Q: What does HSE06 hybrid DFT give for perovskite KMgF3 (Pm-3m)?
A: The calculated minimum vertical band gap is 9.960 eV.

Task: estimate the HSE12s result for B20 manganese monogermanide (-1.5% [001] uniaxial strain).
Answer: electronic DOS in a window of about ±0.2 eV centered on the Fermi energy 0.439 states/eV per atom, degree of spin polarisation around EF -45.47 % and maximum local spin moment 3.546 Bohr magnetons
In experiments on unstrained MnGe (B20 cubic, P213), the ordered moment is 1.83 μB (for Mn, 10 K, neutron powder diffraction).

Task: estimate the MACE-MPA-0 (machine-learned potential) result for tetragonal NiCoLa₂C (P4/mmm).
Answer: VRH shear modulus G 23.53 GPa, isotropic Young's modulus in the Voigt–Reuss–Hill (VRH) scheme 65.00 GPa, elastic stiffness constant C11 153.4 GPa, elastic stiffness constant C12 66.91 GPa, elastic stiffness constant C13 33.85 GPa and elastic stiffness constant C33 250.3 GPa

Q: What does HISS give for triclinic C₁₆H₁₁ClO (P1) (+1.5% [010] uniaxial strain)?
A: The calculated bandgap energy is 3.40 eV.

Q: What does WC give for RuCuAl2 (P4/mmm)?
A: The elastic stiffness constant C13 is 123.5 GPa, the elastic stiffness constant C33 is 247.2 GPa, the elastic stiffness constant C44 is 111.8 GPa, the polycrystalline Poisson's ratio ν (Hill average) is 0.271, the polycrystalline P-wave velocity is 6.494 km s⁻¹ and the isotropic aggregate VS is 3.638 km s⁻¹.

Q: What does SevenNet-0 (machine-learned potential) give for monoclinic Cu₄AgIr₃ (Cm)?
A: The VRH shear modulus G is 49.43 GPa, the isotropic Young's modulus in the Voigt–Reuss–Hill (VRH) scheme is 136.0 GPa, the polycrystalline Poisson's ratio ν (Hill average) is 0.375, the polycrystalline P-wave velocity is 4.196 km s⁻¹, the isotropic aggregate VS is 1.874 km s⁻¹ and the ΘD (elastic) is 262.2 K.

Task: estimate the PET-OMAD-S (machine-learned potential) result for 33R-SiC (R3m) (at 8 GPa).
Answer: atomic volume 10.0 Å³ per atom
When SiC (P3m1) at ambient pressure is measured, the volume is 10.34 Å³/atom (diffraction).

Q: What does MS-B86bl give for tetragonal Tl₃Co₂Mn (P4/mmm)?
A: The electronic DOS in a window of about ±0.2 eV centered on the Fermi energy is 0.808 states/eV per atom, the degree of spin polarisation around EF is -59.79 % and the maximum local spin moment is 3.697 Bohr magnetons.

Q: What does HSE06 hybrid DFT give for orthorhombic HgPbSe₂ (Amm2) (under 4 GPa pressure)?
A: The calculated bandgap energy is 0.00 eV.

Task: estimate the MACE-MPA-0 (machine-learned potential) result for monoclinic Pb₂BiNaO₆ (C2/m).
Answer: frequency of the lowest Γ-point optical mode (negative values denote imaginary frequencies) -57.93 cm⁻¹

Task: estimate the r2SCAN meta-GGA result for rhombohedral CrZr₆ (R3̄).
Answer: E_f 0.20 eV atom⁻¹

Task: estimate the r2SCAN meta-GGA result for tetragonal Ru₂MoTi (P4/mmm) ((100)-plane biaxial strain: -0.8%) (remark: doubtful: the average over energy may be far from the value at the Fermi level itself, and can even change the other way).
Answer: electronic DOS in a window of about ±0.2 eV centered on the Fermi energy 0.696 states/eV per atom